DFT results

When Zr(Sr) in SrPd2Ga3 (space group P6/mmm) (Zr doping level: 25%) is calculated with PBEsol, the DOS within ~0.4 eV of EF is 0.469 states/eV per atom.
When Ba2CaB2Se2S4 (space group P-1) is calculated with PET-OMAD-S (machine-learned potential), the bulk modulus B is 38 GPa.
We ran PBEsol on Ta(Ti) (q = 0) in TiTaMoRu (space group F-43m) (32-atom supercell, referenced to the pure elements) and found that its defect formation enthalpy ΔHf is 0.11 eV.
When the (110) surface plane of Cs2AgGaCl6 (space group Fm-3m) (10.8 Å thin film) is calculated with HSE06, the calculated band gap is 3.06 eV.
We ran r²SCAN+D3(BJ) on HfZrTaTeSe5 (space group Cm) and found that its calculated band gap is 0.00 eV.
When BaAgSi (space group Immm) is calculated with r²SCAN+SOC (remark: doubtful: it includes the strain energy of another functional's geometry), the heat of formation is -0.38 eV/atom.
We ran r²SCAN+D3(BJ) on the (110) surface plane of Mg3ZnAl (space group C2/m) (16.7 Å thin film) and found that its surface energy per unit area is 0.93 J m-2.
We ran r2SCAN on Ba(i) (q = 0) in Ba2LaRuO6 (space group P-1) (30 atoms per supercell) (remark: not the ground state) and found that its maximum atomic displacement in the host lattice is 0.690 Å.
We ran PBEsol on the (110) surface plane of RuNi3Al4 (space group P4/mmm) (10.4 Å thin film) and found that its work function is 4.86 eV.
When Y3IrAg2 (space group P-3m1) is calculated with PET-OMat-S (machine-learned potential) (remark: without LO-TO splitting), the highest phonon wavenumber at q = 0 (without LO–TO splitting) is 164 cm-1.
We ran MS0 on V(Te) (q = 0) (site 1 of 4) in TiMo2Se2Te4 (space group P3m1) (36 atoms per supercell) (remark: doubtful: the moment doesn't fit the electron count, so bands are partly filled on this k-mesh) and found that its M_tot per cell is 0.607 μ_B and its largest atomic spin magnetic moment is 0.070 μ_B.
We ran r²SCAN+rVV10 on Co substituting for Pd (next to 2 Au and 10 Pd) in Pd7Au (space group Fm-3m) (1 in 28) and found that its DOS within ~0.4 eV of EF is 1.191 states/eV per atom, its spin polarisation in the vicinity of the Fermi level is -31.14 %, its M_tot per cell is 11.91 μ_B and its largest atomic spin magnetic moment is 2.389 μ_B.
When the (101) surface plane of Zn2GeTe4 (space group I-42m) (16.0 Å thin film) is calculated with HSE06, the calculated band gap is 1.61 eV.
We ran PBEsol on a film with its surfaces parallel to the (110) planes of TaPt (approximately 9 Å in thickness, {11-22}-oriented in the parent hexagonal frame, nickel in place of the outermost platinum) and found that its average nearest-neighbour interatomic distance is 2.644 Å, its separation of the outermost nuclei along the surface normal is 7.783 Å and its nearest-neighbour separation between a substitutional atom and the host film is 2.488 Å.
We ran PBEsol on Lu5ScSe4S4 (space group P1) and found that its mean atomic volume is 22.3 Å³ per atom.
We ran HSEsol on Ag2CrBr6 (space group R-3) and found that its calculated band gap is 0.00 eV.
When a neutral Hg interstitial in BeHgS2 (space group R3m) (28-atom cell) is calculated with HSE06, the calculated max. energy gap near EF is 1.931 eV and the calculated occupied-unoccupied gap is 1.931 eV.
We ran optPBE-vdW on the (001) surface plane of Sc2GaSn3 (space group I4_1/amd) (15.1 Å thin film) and found that its calculated band gap is 0.00 eV.
When Al(Ti) in ZnTiF6 (space group P-31c) (on 1 of 6 sublattice sites) is calculated with r2SCAN, the lattice parameter a is 4.919 Å, the c-axis length is 9.142 Å, the mean dopant–neighbour distance over the 6 closest atoms is 1.811 Å and the ΔV_atom/V_atom is -2.563 %.
In experiments on Ni2SiO4 (Pnma), the ordered moment is 2.03 μB (for Ni, 2 K, neutron powder diffraction). We ran r²SCAN+rVV10 on Ni2SiO4 spinel and found that its largest atomic spin magnetic moment is 1.683 μ_B.
We ran EAM (force field) on the (110) surface plane of Ti4Fe5Al (space group P4/mmm) (4.1 Å thin film) and found that its surface energy per unit area is 1.69 J m-2.
When Li(V) in pyrochlore Y2V2O7 (on 1 of 8 sublattice sites) is calculated with HSE06, the M_tot per cell is 4 μ_B and the largest atomic spin magnetic moment is 0.881 μ_B.
When Cu2Co8Ni (space group C2/m) is calculated with HSE06 (remark: doubtful: the cell isn't fully relaxed), the magnetization M is 1.54 Bohr magnetons per atom.
When Ru4Ag2CuNi5 (space group Cm) is calculated with PBEsol, the magnetization M is 0.36 Bohr magnetons per atom.